compound, space group, system, method, bulk modulus [GPa], expt.
Al2BaTe4, "I422, No. 97", -, r²SCAN, 24, -
RbAgPo, P4/nmm, -, PET-MAD-S 1.6 (machine-learned potential), 21, -
Ta4MoPd, P4/mmm, -, PBEsol, 227, -
W8TiTa, "P-1, No. 2", -, EAM (force field), 261, -
GaAgZn2Ba, "I4mm, No. 107", -, PBEsol, 55, -
Ag2HgGeTe4, I-4, -, MACE-MPA-0 (machine-learned potential), 33, -
Mg2BeP2, P3m1, -, PET-OMAD-S (machine-learned potential), 60, -
Be2Si2PAs3, "C2, No. 5", -, PBEsol, 86, -
ZnAgAsO4, Cmcm, -, PBEsol, 109, -
SnPt2VCa, "I-4m2, No. 119", -, PBEsol, 127, -
AgCuScY, "F-43m, No. 216", -, PBEsol, 85, -
GaAlN2, "Pmn21, No. 31", -, PBEsol, 196, -
InZnLuY, "I4/mmm, No. 139", -, PBEsol, 70, -
ZnPt2ScSr, "I-4m2, No. 119", -, SevenNet-0 (machine-learned potential), 82, -
Zn2Pb3S5, "R-3m, No. 166", -, PET-OMAD-S (machine-learned potential), 69, -
InSbTe2, "P4/mmm, No. 123", -, MACE-MPA-0 (machine-learned potential), 35, -
Rh9V2Hf, "P-3m1, No. 164", -, SevenNet-0 (machine-learned potential), 239, -
AlNi, "Pmmn, No. 59", -, PBEsol, 154, AlNi (Pm-3m): bulk modulus = 158 GPa
SrNa2GeBr6, "R3, No. 146", -, PBEsol, 22, -
Cs4BeAs2, R-3m, -, PBEsol, 14, -
hcp Ba, -, starting from hexagonal close packing, PBEsol, 9, Ba (Im-3m): bulk modulus = 9.61 GPa (298 K)
PdTa2, "Fmmm, No. 69", -, PET-MAD-S 1.6 (machine-learned potential), 189, -
In3Ca, "Pm-3m, No. 221", -, HSEsol, 44, -
K3La3S3Te2Se, Cm, -, MACE-MPA-0 (machine-learned potential), 29, -